DFT results

LDA gives CaInSn in P63/mmc (at 2 GPa) a DOS within ~0.2 eV of E<sub>F</sub> of 0.343 states/eV per atom.
RPA@r2SCAN predicts that hexagonal Ba1 Pb2 Rh3 in P6/mmm has an enthalpy of formation of -0.29 eV atom⁻¹.
WC predicts that inverse Heusler Mn2CoSi in F-43m has an atomic volume of 10.7 Å³ per atom.
LAK gives rhombohedral N3 Zr4 in R3m (+1.6% biaxial (0001) strain at constant perpendicular cell length) (remark: doubtful: the average over energy may be far from the value at the Fermi level itself, and can even change the other way) a DOS within ~0.2 eV of E<sub>F</sub> of 0.658 states/eV per atom.
r2SCAN+SOC predicts that monoclinic C3 Lu1 Ti3 in Cc has a DOS within ~0.4 eV of E<sub>F</sub> of 0.557 states/eV per atom.
MS0 gives trigonal Mn3 Si2 Te6 in P-31c (remark: not the ground state) a maximum atom-resolved spin moment of 4.473 Bohr magnetons. Experiment gives it an ordered moment of 4.55 μB (for Mn, neutron diffraction).
r²SCAN predicts that orthorhombic Al1 Hf2 Zn1 in Pmmm has a shear sound speed (polycrystalline) of 2.258 km s⁻¹ and an elastic Debye temperature θ<sub>D</sub> of 285.8 K.
SCAN+rVV10 gives trigonal Pt1 Se6 Sn1 Ti1 in P312 (at 2 GPa) an atomic volume of 22.8 Å³ per atom.
rSCAN predicts that rhombohedral Al4 As3 Ga1 N2 in R3m has a DOS within ~0.2 eV of E<sub>F</sub> of 0.058 states/eV per atom.
r²SCAN gives hexagonal Ge1 In1 N2 Ti4 in P-6m2 a DOS within ~0.2 eV of E<sub>F</sub> of 0.526 states/eV per atom.
PBEsol predicts that cubic Ag3 Hf1 in Pm-3m (fixed VAg<sub>3</sub> cell) has a DOS within ~0.2 eV of E<sub>F</sub> of 1.152 states/eV per atom and a ⟨v<sub>F</sub>⟩ of 3.206 10⁵ m/s.
r²SCAN gives tetragonal Cr1 Hf1 N7 Nb5 in I4mm a DOS within ~0.4 eV of E<sub>F</sub> of 0.382 states/eV per atom, a spin polarization ratio near the Fermi energy of 9.92 % and a maximum atom-resolved spin moment of 2.962 Bohr magnetons.